Computed values

DFT-PBEsol gives hexagonal CGe<sub>3</sub> (P6<sub>3</sub>mc, hexagonal) a lattice constant a of 3.594 Å, a c lattice constant of 12.22 Å, a D<sub>calc</sub> of 5.585 g/cm^3, an avg. NN distance r<sub>NN</sub> of 2.130 Å and a shortest interatomic distance d<sub>min</sub> of 2.013 Å.
DFT-r2SCAN predicts that orthorhombic Mn<sub>4</sub>Ni<sub>7</sub>Pt<sub>5</sub> (Cmm2, orthorhombic) has an average volume per atom of 13 Å³/atom.
DFT-PBEsol gives triclinic S<sub>3</sub>SeSn<sub>2</sub> (P1, triclinic) a D<sub>calc</sub> of 4.031 g/cm^3, an avg. NN distance r<sub>NN</sub> of 2.435 Å, an average distance between S and its 2 nearest neighbours of 2.416 Å and an average distance between Se and its 2 nearest neighbours of 2.538 Å.
PET-OMat-S (machine-learned potential) predicts that full-Heusler MnNi<sub>2</sub>Sn has an average volume per atom of 14 Å³/atom. In the lab, it shows a volume of 13.85 Å³/atom (diffraction).
DFT-PBE gives the (110) surface of W (Im-3m) (13.4 Å film) a DOS near E<sub>F</sub> (about ±0.2 eV) of 0.613 states/eV per atom.
DFT-PBE gives tetragonal Cs<sub>5</sub>Sb<sub>3</sub>Sr<sub>2</sub> (I4/mmm, tetragonal) (remark: doubtful: the gap is so narrow that the bands may be inverted) a harmonic average of the effective mass of holes over crystal directions of 0.572 m₀.
DFT-r2SCAN predicts that wurtzite InN (P63mc) has a calculated band-gap energy of 0.0 eV. When InN (P63mc) is measured, the band gap is 0.69 eV (wurtzite, 298 K).
DFT-PBEsol gives the rhombohedral FeNi(10-10) surface (R-3m, rhombohedral) (4.3 Å slab) a surface formation energy of 2.6 J/m^2.
r²SCAN+rVV10 predicts that a (11-20) surface slab of GaLiS<sub>2</sub> (~8 Å thick, indexed on the ordered crystal's axes, outermost S replaced by Se) has a calculated band-gap energy of 2.4 eV.
optB88-vdW predicts that trigonal C<sub>3</sub>NbTa<sub>2</sub> (P-3m1, trigonal) has a DOS near E<sub>F</sub> (about ±0.4 eV) of 0.326 states/eV per atom.
DFT-PBE predicts that rocksalt FeO has a DOS near E<sub>F</sub> (about ±0.4 eV) of 0.766 states/eV per atom, a spin polarization near the Fermi level of -89.20 % and a largest single-site spin moment (m<sub>max</sub>) of 3.619 μB. Experimentally, it has an ordered moment of 4.03 μB (for Fe, for the composition Fe₀.₉₉O, at 8 K, by neutron diffraction, on a powder).
DFT-PBE gives a neutral Ir vacancy defect in rhombohedral IrLi<sub>2</sub>O<sub>6</sub>Os (R-3, rhombohedral) (40-atom host supercell) a DOS near E<sub>F</sub> (about ±0.4 eV) of 0.451 states/eV per atom.